Computed values

[PBEsol] Pt5Ti3 (P4/mmm, #123): average volume per atom = 15.3 Å^3/atom; vs observed: Pt5Ti3 (Ibam): volume = 15.21 Å³/atom (diffraction)
[r²SCAN] half-Heusler ZrNiGe (F-43m), -1.5% biaxial strain in the (001) plane: theoretical minimum vertical band gap = 1.179 eV
[HSEsol] CdMgS2 (P4/mmm, #123): theoretical band gap = 1.08 eV
[r2SCANh] Mg3BN3 (P4/mmm), at 4 GPa: average volume per atom = 10.3 Å^3/atom; vs observed: Mg3BN3 (P63/mmc) at ambient pressure: volume = 12.46 Å³/atom (diffraction)
[r²SCAN] Ti2HgZnO6 (R3, #146), uniaxial strain ∥ [0001]: +2.4%: a = 5.179 Å, unit-cell parameter c = 14.69 Å, theoretical density = 6.683 g/cm^3, mean distance to the closest neighbouring atom = 1.935 Å, shortest bond length from Ti to its first coordination sphere = 1.877 Å, d_max from Ti to its first coordination shell = 2.099 Å
[HSE12s] B2S3 (Cmc21), +1% uniaxial strain along [100]: theoretical band gap = 3.18 eV; vs observed: unstrained B2S3 (phase not stated): band gap = 3.7 eV
[PBEsol] Sc4S3O4 (Amm2): theoretical minimum vertical band gap = 1.490 eV
[vdW-DF3-opt2] strontium metavanadate (C2/m, #12) (remark: doubtful: it relaxed to a cell whose proportions differ from the given one's by over 8%; without LO-TO splitting): maximum zone-center phonon frequency (no LO-TO splitting) = 973 cm-1